Computed values

crystal & symmetry & case & theory & result & expt. \\
\hline
rock-salt BaTe & Fm-3m & - & evGW0 from r2SCAN & least direct gap by evGW0 3.62 eV & - \\
CsPO3 & P21/c & - & r2SCAN+rVV10 & density 3.90 g/cm³; cohesive energy 5.07 eV/atom & - \\
Ca$_2$Ge$_2$Bi & P4/mbm, tetragonal & - & PBEsol & volume 25.0 Å³ per atom & - \\
rock salt LiBr & - & - & HSE06 & calculated band gap 6.21 eV & band gap 7.6 eV (rock salt, mostly low-temperature values) \\
LiIrS$_2$ & P$\bar{3}$m1, trigonal & temperature: 300, bands: hse06, carriers: holes, doping: 19 & strained cells' stresses (r2SCAN) & longitudinal modulus, as AMSET was given it 143 GPa & - \\
InGa$_5$B$_2$O$_{12}$ & P2$_1$/m, monoclinic & - & r2SCAN & electron effective mass 0.33 electron masses & - \\
Pd$_5$SbAs & P4/mmm, tetragonal & - & r2SCAN & magnetic moment 0.00 μB per atom & - \\
cubic ScH$_3$ & - & - & r2SCAN & density 2.98 g/cm³; energy above competing phases 114 meV/atom; cohesive energy 3.25 eV/atom; states at Fermi level 0.19 per eV per atom & - \\
Pb2BrCl3 & R3m & - & r2SCAN+rVV10 & static dielectric constant 28.9 & - \\
AgSCN & C2/c, monoclinic & - & r2SCAN & volume 17.9 Å³ per atom & volume 17.71 Å³/atom (diffraction) \\
Na3NbO4 & R3m & - & PBEsol, harmonic & lowest optical phonon at Γ (negative if imaginary) by PBEsol 47 cm⁻¹; highest phonon at Γ without the LO shift by PBEsol 776 cm⁻¹; lowest phonon among the waves that double the cell (negative if imaginary) by PBEsol -111 cm⁻¹; most imaginary phonon (negative, or 0 if there is none) by PBEsol -111 cm⁻¹; top of the phonon spectrum by PBEsol 805 cm⁻¹ & - \\
NaInAl2Te4 & I422 & - & DD-r2SCANH with spin-orbit coupling & calculated band gap 2.35 eV & - \\
LiZn2Ge & Fm-3m & - & r2SCAN & density 5.64 g/cm³; energy above competing phases 216 meV/atom; cohesive energy 2.09 eV/atom; states at Fermi level 0.37 per eV per atom & - \\
Sr$_3$Zn$_2$In$_4$P$_6$ & R$\bar{3}$m, rhombohedral & - & r2SCAN & volume 24.4 Å³ per atom & - \\
fluorite-type PtGa$_2$ & Fm$\bar{3}$m, cubic & - & r2SCAN & share of sunlight that a flat surface absorbs 22 %; plasmonic quality −ε1/ε2 at 800 nm 3.12; reflectance at 800 nm 90 %; transmittance of daylight through a film 10 nm thick 50 % & - \\
ZrNi2P2 & I4/mmm & - & PBEsol & formation energy -0.97 eV per atom & - \\